compound	space group	case	theory	average volume per atom [Å^3/atom]	measured
ordered BeTe0.5Se0.5	P-4m2, no. 115	-	SCAN	19.7	-
CuAu-ordered GaP0.5As0.5	P-4m2, no. 115	-	DFT-PBE	22.2	-
Hf4AuAgAl6	C2/m	-2% biaxial strain in the (001) plane	MACE-MPA-0 (machine-learned potential)	17.2	-
PdAg4Cd2Au	R-3m	-	MACE-MPA-0 (machine-learned potential)	18.4	-
Ba3SrTa2O9	P-3m1, no. 164	-3% (0001) biaxial strain	MACE-MPA-0 (machine-learned potential)	15.7	unstrained Ba3SrTa2O9 (P63/mmc): volume = 16.34 Å³/atom (diffraction)
Sr2HfTiO6	P4/mmm, no. 123	-3% [100] uniaxial strain	DFT-PBEsol	12.6	-
AgAl3	P4/mmm	-3% biaxial strain in the (001) plane	EAM (force field)	16.4	-
Ba2NbSnO6	P4/mmm	-0.8% biaxial strain in the (110) plane	DFT-PBE	14.7	-
YSc2AlN4	C2/m, no. 12	-2% (100) biaxial strain	DFT-PBE	11.4	-
B2 HfRu	Pm-3m, no. 221	-	MACE-MPA-0 (machine-learned potential)	17.1	volume = 16.77 Å³/atom (diffraction)
Ti3CrGaAl11	P4mm, no. 99	-	DFT-PBE	15.5	-
MgMnC2O6	R-3, no. 148	-	PBE+U	10.2	-
SnSi2O6	C2, no. 5	at p = 1.5 GPa	rigid-ion Morse (force field)	14.0	-
B4P3N	P-43m, no. 215	-	DFT-PBE	10.2	-
ScYAl2O6	P-3m1	-	DFT-PBE	11.3	-
Cr2PI	Pmn2_1, no. 31	-1% [001] uniaxial strain	DFT-PBE	19.8	-
Au2CuSn3	P6_3/mmc, no. 194	-2.25% (0001) biaxial strain	DFT (r2SCAN)	20.9	-
ordered Sn0.1Si0.9	R3m, no. 160	-	MACE-MPA-0 (machine-learned potential)	21.8	-
Chevrel phase Mo6LiS8	-	-	PET-OMat-S (machine-learned potential)	18.4	-
Ni3Pd	Fm-3m, no. 225	at p = 2.5 GPa	DFT (r2SCAN)	11.7	-
Cd6S3SeTe2	P3m1, no. 156	-	PET-OMat-S (machine-learned potential)	29.9	-
La2BiAlO6	P4/mmm	-	DFT-PBE	14.5	-
HgZnSTe	R3m, no. 160	+1% [11-20] uniaxial strain	Stillinger-Weber (force field)	25.9	-
NiZnSn2	P-3m1, no. 164	-1% (0001) biaxial strain	DFT (r2SCAN)	18.8	-
YSc2Ga2N5	Imm2, no. 44	+1.6% [001] uniaxial strain	r2SCAN+D3(BJ)	11.4	-
WS3	P4/nmm, no. 129	at p = 6 GPa	GFN1-xTB (tight binding)	24.3	-
Si6C5Ge	Cm	+0.8% uniaxial strain along [001]	DFT-PBEsol	11.7	-
Hf4AlN3	P6_3/mmc, no. 194	-1% (0001) biaxial strain	DFT-PBEsol	13.2	-
SrMg2Bi2	P-3m1, no. 164	-	SevenNet-l3i5 (machine-learned potential)	32.9	-
In7P6As	Imm2, no. 44	-1% [001] uniaxial strain	DFT-PBE	26.7	-
W3Ge2Si4	Cm, no. 8	at p = 8 GPa	PET-OMAD-S (machine-learned potential)	13.4	-
Tl2InSbS4	I-42m, no. 121	-	DFT-PBE	30.2	-